First-principles data

formula, symmetry, case, expt., functional, computed energy gap [eV]
rutile-type RuO₂, -, -, "band gap 0 eV (a metal, no gap)", vdW-DF3-opt2, 0.00
ZrTiNb₂Ni₄Si₈, I4mm, -, -, HSE06, 0.00
VCr₈(100) surface, I4/mmm, 8.5 Å slab, -, HSE12s, 0.00
LaYSeS, R3m, "(11-20) surface, 8.0 Å film", -, HSE06, 0.00
Ca₆Si₂NF, Fm-3m, -, -, HSE06, 0.70
ScGeO, -, "(100) surface slab, thickness ≈ 7 Å, indices referred to the ordered cell, Lu substituted for the outermost Sc", -, HISS, 0.00
NbMo₄(100) surface, I4/m, 3.5 Å slab, -, HSE06, 0.00
ZrCoGe(010) surface, Pnma, 7.8 Å slab, -, HSE06, 0.00